With HSE06 hybrid DFT, we obtain for SrBe2SiO5 [P31c] a calculated bandgap energy of 6.52 eV.

Calculations on La3Sb2Se3 [I4/mmm] with r2SCAN meta-GGA yield a calculated bandgap energy of 0.00 eV.

With HSE06 hybrid DFT, we obtain for CsCuHfSe3 [Cmcm] a calculated bandgap energy of 1.20 eV. As measured, it has a band gap of 1.2 eV (powder, diffuse reflectance).

With HSE06 hybrid DFT, we obtain for Al2As3In2LiSe2 [I-4m2] a calculated bandgap energy of 1.82 eV.

With r2SCAN+rVV10, we obtain for KN12Si6Ta3 [P-62m] a calculated bandgap energy of 0.00 eV.

With HSE06 hybrid DFT, we obtain for calcium hexaborate [P2_13] a calculated bandgap energy of 7.32 eV.

With r2SCAN meta-GGA, we obtain for Mg4Rh5Hg2 [P4/mmm] a calculated bandgap energy of 0.00 eV.

Calculations on CaGe2O5 [Pbcn] with HSE06 hybrid DFT yield a calculated bandgap energy of 4.36 eV.

Calculations on Al2Mg5Se4Te4 [I-4m2] with HSE06 hybrid DFT yield a calculated bandgap energy of 2.83 eV.

Calculations on Al3N16W8 [R-3m] with r2SCAN meta-GGA yield a calculated bandgap energy of 0.00 eV.

Calculations on β-silver telluride with HSE06 hybrid DFT yield a calculated bandgap energy of 0.00 eV. Experimentally, Ag2Te (P21/c) has a band gap of 0.06 eV.

Calculations on ClCuMgS11Zn10 [Pmc2_1] with HSE06 hybrid DFT yield a calculated bandgap energy of 2.50 eV.